| Formula | Space group | Case | Method | Remark | Result | measured |
|---|---|---|---|---|---|---|
| Cd2SSe | P-4m2 | +3% biaxial strain in the (110) plane | HSE06@PBE | - | calculated energy gap 1.33 eV | - |
| zinc blende HgSe | F-43m | - | MACE-MPA-0 (machine-learned potential) | - | atomic volume 31.1 Å³ per atom | volume = 27.98 Å³/atom (diffraction) |
| AgNiAl | R3m | - | EAM (force field) | doubtful: it relaxed to a cell whose proportions differ from the given one's by over 8% | stiffness matrix element C44 28.91 GPa; Voigt-Reuss-Hill Poisson ratio ν_VRH 0.362; aggregate compressional wave velocity V_P 4.714 km/s; transverse sound velocity v_t of the polycrystalline aggregate 2.191 km/s; θ_D from the mean sound velocity 297.3 K | - |
| BiSbSe2Te | R3m | - | PBE+D3(BJ) | - | lowest zone-center optical phonon frequency (negative if imaginary) 46.64 1/cm | - |
| ordered Sn0.25Ge0.75 | P-6m2 | - | DFT-PBEsol | - | formation energy 0.05 eV/atom | - |
| ordered Ga0.75Al0.25P | P-4m2 | constrained to the Ga3AlAs4 lattice | HSE06@PBE | - | calculated smallest valence-to-conduction band gap at the same k-point 1.599 eV | - |
| Ru2MnO6 | R-3m | - | PBE+U | - | formation energy -1.46 eV/atom | - |
| PbCaTiZrO6 | F-43m | - | DFT (r2SCAN) | - | atomic volume 13.0 Å³ per atom | - |
| Y2InGaO6 | P-6m2 | pressure: 3 GPa | DFT-PBE | - | calculated smallest valence-to-conduction band gap at the same k-point 2.606 eV | - |
| YAlO3 | Imma | pressure: 2 GPa | WC | - | atomic volume 10.0 Å³ per atom | YAlO3 (P63/mmc) at ambient pressure: volume = 12.34 Å³/atom (diffraction) |
| Pb2ZrHfO6 | Cm | constrained to the Pb2ZrTiO6 lattice | hybrid DFT (HSE06) | - | calculated energy gap 3.76 eV | - |
| TiTaNbC3 | P3m1 | - | DFT-PBEsol | - | electronic density of states near the Fermi level (within about 0.4 eV) 0.330 states/eV per atom | - |
| Pt4AgAuIn2 | P4/mmm | - | revTPSS | - | calculated energy gap 0.00 eV | - |
| Co2As | P4/nmm | - | DFT (LDA) | - | electronic density of states near the Fermi level (within about 0.2 eV) 1.360 states/eV per atom; spin polarization near the Fermi level -45.95 %; max. atomic spin moment m_s 0.438 μ_B | - |
| Ba2LaSbO6 | R-3 | - | DFT-PBEsol | - | CBM effective mass 0.64 m_e | - |
| SnSSe | P2/m | under uniaxial strain of +2% in the [001] direction | B3LYP | - | calculated energy gap 1.72 eV | SnSSe (alloy, P-3m1): band gap = 1.59 eV (nanostructure, diffuse reflectance) |
| C14 Laves phase TiFe2 | - | - | DFT (LDA) | - | electronic density of states near the Fermi level (within about 0.4 eV) 1.484 states/eV per atom; spin polarization near the Fermi level -8.93 %; max. atomic spin moment m_s 0.878 μ_B | ordered moment = 1.4 μB (for Fe, the largest, on the 6h site, at 4 K) |
| Ag3In4 | I4/mmm | -3% isotropic strain within the (001) plane | PET-OMat-S (machine-learned potential) | - | strain energy per atom 8.737 meV atom⁻¹; mean biaxial stress (tension positive) -1.854 GPa | - |
| C11b NbSi2 | I4/mmm | - | DFT (LDA) | - | electronic density of states near the Fermi level (within about 0.2 eV) 0.319 states/eV per atom; ⟨v_F⟩ 6.635 10⁵ m/s | - |
| Fe3NiAsP | Pmc21 | - | DFT-PBE | - | a-axis length 3.558 angstrom; b 6.746 angstrom; c 5.919 angstrom | - |
| cubic double perovskite Ba2YNbO6 | - | +1.5% isotropic strain within the (110) plane | DFT (r2SCAN) | - | low-frequency dielectric constant 68.0 | unstrained Ba2YNbO6 (Fm-3m): static permittivity = 33 (at 1 MHz) |
| inverse spinel Cd2SnO4 | Imma | - | MACE-MPA-0 (machine-learned potential) | - | atomic volume 14.6 Å³ per atom | Cd2SnO4 (Pbam): volume = 12.51 Å³/atom (diffraction) |
| MgSc2O4 | I4/mmm | - | SevenNet-l3i5 (machine-learned potential) | - | lowest zone-center optical phonon frequency (negative if imaginary) -211.9 1/cm | - |
| CsCl-type MgPd | Pm-3m | - | DFT-PBE | - | electronic density of states near the Fermi level (within about 0.2 eV) 0.457 states/eV per atom; ⟨v_F⟩ 7.908 10⁵ m/s | - |
| ZrSiC2 | P3m1 | - | DFT-PBEsol | - | atomic volume 13.2 Å³ per atom | - |
| SnMgTe2 | P-6m2 | at 1 GPa | rev-vdW-DF2 | - | a-axis length 4.481 angstrom; c 17.41 angstrom; mass density 4.369 g/cc; nearest-neighbor distance averaged over all atoms 2.817 angstrom; shortest Mg–neighbor distance in the first coordination shell 2.680 angstrom; largest Mg–ligand distance in the first coordination shell 2.912 angstrom | - |
| C3Si3N8 | Pm | - | DFT-PBEsol | - | mass density 3.326 g/cc; nearest-neighbor distance averaged over all atoms 1.546 angstrom; a-axis length 6.940 angstrom; b 2.705 angstrom; c 7.015 angstrom; β angle of the conventional unit cell 118.2 ° | - |
| TlInAsBr | Fmmm | - | DFT (LDA) | - | lowest zone-center optical phonon frequency (negative if imaginary) 26.48 1/cm | - |
| Bi2O2Se | I4/mmm | +1.6% biaxial strain in the (110) plane | PBEsol+D3 | doubtful: it includes the strain energy of another functional's geometry | strain energy per atom 9.366 meV atom⁻¹ | - |
| ZrSnS2Se2 | - | free-standing 2D crystal, uniaxial strain of +1% parallel to the shortest primitive vector | LAK | doubtful | electron affinity χ 6.16 eV | - |
| ZrPtS4 | P2/m | - | rev-vdW-DF2 | - | hole effective mass (harmonic mean over directions) 0.569 m_e | - |
| Hg3SeTe2 | Imm2 | - | DFT (LDA) | doubtful | Hill shear modulus 14.45 GPa; VRH Young's modulus 39.51 GPa; Voigt-Reuss-Hill Poisson ratio ν_VRH 0.367; aggregate compressional wave velocity V_P 2.911 km/s; transverse sound velocity v_t of the polycrystalline aggregate 1.334 km/s; θ_D from the mean sound velocity 141.1 K | - |